lead titanium zirconium oxide Pb2TiZrO6 [P4mm] by mBEEF (remark: doubtful: it relaxed to a cell whose proportions differ from the given one's by over 8%) -> volume 14.4 Å³ per atom
Al2In2N3P [Cm], +1.5% uniaxial deformation along [001] by BEEF-vdW -> volume 15.7 Å³ per atom
intermetallic Ta2Al3 [P4/m] by optB88-vdW -> volume 16.4 Å³ per atom
N3Cl [Cmc21], external pressure of 2 GPa by PET-OMAD-S+D3(BJ) (machine-learned potential) (remark: doubtful: it relaxed to a cell whose proportions differ from the given one's by over 8%) -> volume 14.1 Å³ per atom
TaIrSi [F-43m] by AM05 -> volume 17.0 Å³ per atom [expt.: TaIrSi (Pnma): volume = 14.64 Å³/atom (diffraction)]
MnAu5 [Cmmm] by r²SCAN -> volume 17.2 Å³ per atom
intermetallic ScAgZnAl [F-43m], +3% biaxial strain parallel to (001) by OFR2 -> volume 17.0 Å³ per atom
Tl2BaPtO4 [I-4m2] by GGA-PBEsol -> volume 17.2 Å³ per atom
Cd5Se3Te2 [C2/m] by PET-OMAD-S (machine-learned potential) -> volume 24.2 Å³ per atom
cesium thallium bromide Cs4TlBr5 [I4], +1% biaxial strain parallel to (001) by r²SCAN -> volume 47.5 Å³ per atom
Cd3MgSeTe3 [Pmm2] by GGA-PBEsol -> volume 32.4 Å³ per atom
cobalt nickel silicide Co3NiSi8 [Pm-3m], +3% biaxial strain parallel to (110) by GFN1-xTB (tight binding) -> volume 14.2 Å³ per atom
intermetallic RhPt5 [C2/m], +1.2% uniaxial deformation along [100] by HSEsol -> volume 14.6 Å³ per atom
cesium iodide CsI2 [C2/m] by r2SCAN+D3(BJ)-ATM+SOC -> volume 53.4 Å³ per atom
cesium sodium gallium bromide Cs2NaGaBr6 [Fm-3m] by HSE -> volume 33.6 Å³ per atom
intermetallic CoPt2 [Immm] by r²SCAN -> volume 14.1 Å³ per atom